Computed values

Formula  Space group  Case  Theory  Remark  Result  experimental value
rock-salt ZrN  Fm-3m  -1.5% uniaxial strain along [111]  TPSS  -  N(E) within ~0.2 eV of EF 0.327 states/eV per atom; average electron speed at the Fermi level 10.15 10⁵ m/s  -
Sb4Se4BrCl3  P3m1  -3.6% uniaxial strain along [1-100], other dimensions held  evGW@r2SCAN  -  computed Eg^dir 1.547 eV  -
Co2MoTi3  P4/mmm  -  DFT (PBEsol)  -  N(E) within ~0.4 eV of EF 0.931 states/eV per atom; highest zone-center phonon frequency of the computed cell 324.6 cm^-1  -
Nb3NiMo4  P4/mmm  -  DFT (r2SCAN)  -  average volume per atom 15.8 Å3/atom  -
In2ZnTi  P4/mmm  -  PET-OMAD-S (machine-learned potential)  -  average volume per atom 18.2 Å3/atom  -
M-YTaO4  C2/c  -  DFT (PBEsol)  without LO-TO splitting  highest optical phonon frequency at Γ 805 cm^-1  highest zone-centre phonon 825 cm⁻¹ (powder, Raman at room temperature)
Ga3InP2Sb2  R3m  +3% shear strain between [11-20] and [1-100]  DFT (LDA)  -  elastic strain energy 2.602 meV/atom; τ 1.105 GPa  -
AgLiBa2P2  C2/m  -  DFT (PBEsol)  doubtful  average electronic part of the relative permittivity 10.59; long-wavelength index of refraction (isotropic average) 3.254  -
SnCd5S4Se2  P-3m1  -  hybrid DFT (HSE06)  -  heat of formation -0.58 eV/atom  -
Rh2Pd  I4/mmm  -  DFT (LDA)  without LO-TO splitting  highest optical phonon frequency at Γ 233 cm^-1  -
HfSc2Mg  Cmmm  -  hybrid DFT (HSE06)  -  average volume per atom 23.6 Å3/atom  -
Cd2Hg3S3Se2  Imm2  +2.4% biaxial strain in the (001) plane  DFT (PBEsol)  -  min. optical phonon freq. at Γ (imag. as negative) 23.75 cm^-1  -
ordered Ga0.5Al0.5Sb  P3m1  -  hybrid DFT (HSE06)  -  computed Eg^dir 0.791 eV  -
HfAg2Cs2Se2S2  C2  -  MACE-MPA-0 (machine-learned potential)  -  average volume per atom 32.0 Å3/atom  -
RuMnTa2  Fm-3m  -  PET-OMat-S (machine-learned potential)  -  polycrystalline P-wave velocity 4.931 km s⁻¹; isotropic aggregate VS 2.343 km s⁻¹; Debye temperature from elastic constants 316.9 K  -
AlCdRbBr6  P312  -  PET-OMAD-S (machine-learned potential)  without LO-TO splitting  highest optical phonon frequency at Γ 300 cm^-1  -